Computed values

Crystal	Space group	System	expt.	Theory	Remark	Result
Hg4O3Br	P-1	-	-	HSE06	-	calculated smallest direct gap 1.66 eV
HoCuSb2	P4/nmm	-	-	r2SCAN	4f moments left out	magnetic moment per atom 0.00 μB per atom
Cs2NiAs2	Cmcm	-	-	HSE06	-	calculated energy gap 1.59 eV
CsRbNaAs7	P1	-	-	r2SCAN	-	mean atomic volume 35.8 A^3/atom
Fe3SnSb2	Cmmm	-	-	PBEsol	-	mean atomic volume 16.9 A^3/atom
YNi5	F-43m	no spin	YNi5 (P6/mmm): volume = 13.58 Å³/atom (diffraction)	PBE	-	mean atomic volume 13.4 A^3/atom
CaZnOSe	P63mc	-	-	r2SCAN	-	calculated density 4.45 g/cm3; energy above the lowest-energy combination of other phases 24 meV/atom; E_coh 4.24 eV/atom
RbLaO2	R-3m	-	-	PBE	-	calculated energy gap 3.53 eV
NiCoFeO4	Cm	-	-	r2SCAN+U	-	mean atomic volume 10.2 A^3/atom
Sr2CrRuO6	R-3	transition: Curie	-	PBE force theorem, Monte Carlo	-	TC (magnetic force theorem) 618 K
Cr(SO4)(OH)	C2/c	-	-	PBE	-	magnetic moment per atom 0.00 μB per atom
CsNiCl3	P63/mmc	-	-	r2SCAN+U	-	ΔEf -1.60 eV/atom